Simulation summary

In experiments on WMoS2Se2 (alloy, P63/mmc), the optical gap is 1.74 eV (nanostructure, UV-Vis absorbance). When WMoS2Se2 [P-6m2] (at 2 GPa) is calculated with PBE0, the theoretical band gap is 1.64 eV.
When SnSTe [P-6m2] (fixed WSTe cell) is calculated with rVV10, the theoretical band gap is 0.00 eV.
When Pb2Bi2Se5 [P-3m1] is calculated with GW (G0W0 from PBEsol), the theoretical band gap is 0.58 eV.
We ran HSEsol on NiAs-type TiTe [P63/mmc] and found that its theoretical band gap is 0.00 eV.